Computed values

BaSr2ZnSi2O8 in P-3m1, -2.25% biaxial strain in the (11-20) plane | r²SCAN (remark: without LO-TO splitting) | highest optical phonon frequency at Γ: 1046 1/cm
Co<sub>5</sub>In in P-62m | SevenNet-0 (machine-learned potential) (remark: without LO-TO splitting) | highest optical phonon frequency at Γ: 261 1/cm
double perovskite Ba2CdWO6 in Fm-3m | r²SCAN (remark: without LO-TO splitting) | highest optical phonon frequency at Γ: 842 1/cm; vs measured: highest zone-centre phonon = 845 cm⁻¹ (powder, Raman)
CrMoNi<sub>8</sub> in P4/m | HSE06 (remark: without LO-TO splitting) | highest optical phonon frequency at Γ: 281 1/cm
Zr<sub>2</sub>CoIr<sub>3</sub>In<sub>2</sub> in C222, (010) plane strained biaxially by +3% | HSE06 (remark: without LO-TO splitting) | highest optical phonon frequency at Γ: 245 1/cm
Mo<sub>5</sub>Ir in Cmmm | PET-OMat-S (machine-learned potential) (remark: without LO-TO splitting) | highest optical phonon frequency at Γ: 237 1/cm
Zr<sub>2</sub>AuAg in Cmmm, cell parameters taken from Zr<sub>2</sub>AuZn | HSE06 (remark: without LO-TO splitting) | highest optical phonon frequency at Γ: 232 1/cm
GaSeI in P2<sub>1</sub>/m | r2SCAN+D3(BJ) (remark: without LO-TO splitting) | highest optical phonon frequency at Γ: 292 1/cm
CuPN<sub>2</sub> in I-42d, (110) plane strained biaxially by -2.4% | r²SCAN (remark: without LO-TO splitting) | highest optical phonon frequency at Γ: 1051 1/cm
MgLa<sub>3</sub>Y<sub>2</sub> in P4/mmm | SevenNet-0 (machine-learned potential) (remark: without LO-TO splitting) | highest optical phonon frequency at Γ: 167 1/cm
GaAl<sub>2</sub>N<sub>3</sub> in P-3m1, pressure: 12 GPa | GGA-PBEsol (remark: without LO-TO splitting) | highest optical phonon frequency at Γ: 802 1/cm
PbMg<sub>3</sub>SeTe<sub>3</sub> in P3m1 | PET-MAD-S 1.6 (machine-learned potential) (remark: without LO-TO splitting) | highest optical phonon frequency at Γ: 288 1/cm